inverse spinel CuFe2O4 (Imma, No. 74) / RPBE / spin moment of copper 0.50 μ_B / spin moment of iron 3.57 μ_B
Pb4Ga4GeS12 (P-42_1c, No. 114) / r2SCANh / calculated min. direct gap 3.37 eV [experimental value: band gap 2.28 eV (optical absorption edge)]
thio-LISICON Li4GeS4 / r2SCAN+rVV10 / cohesive energy 3.75 eV per atom
Na2In2SiS6 (Cc, No. 9) / r2SCAN+D3 / formation energy -1.03 eV per atom
GaF3 (R-3c) / GGA-PBEsol / formation energy -2.63 eV per atom [experimental value: formation enthalpy -1160 kJ/mol, or -3.01 eV/atom (298 K, thermochemical tables)]
TiOBr (Pmmn, No. 59) / HSE / calculated band-gap energy 2.19 eV [experimental value: band gap 1.65 eV (bulk)]
eskolaite (Cr2O3) / HSE (remark: without LO-TO splitting) / ω_max(Γ) 700 cm⁻¹
tetragonal Mn2B (I4/mcm) / GGA-PBE / spin moment of manganese 1.24 μ_B / spin moment of boron 0.00 μ_B